Simulation summary

SrCaZrTiO6 (Pmm2) by DFT (PBE) → calculated minimum vertical band gap 2.843 eV
Ca₄PBiO (I4mm) by DFT (PBEsol) → calculated minimum vertical band gap 1.174 eV
indium gallium aluminum phosphide InGaAl₂P₄ (P3m1) by hybrid DFT (HSE06) → calculated minimum vertical band gap 1.965 eV
rhombohedral TaBiBa₂O₆, under biaxial strain of +1.6% in the (101̄0) plane by DFT (PBE) (remark: doubtful: the cells may differ in a second way, such as a distortion that only some of them made, so their differences needn't come from the stated change) → calculated minimum vertical band gap 2.404 eV; vs measured: TaBiBa2O6 (R-3): band gap = 3.2 eV (film, 40 nm, optical absorption)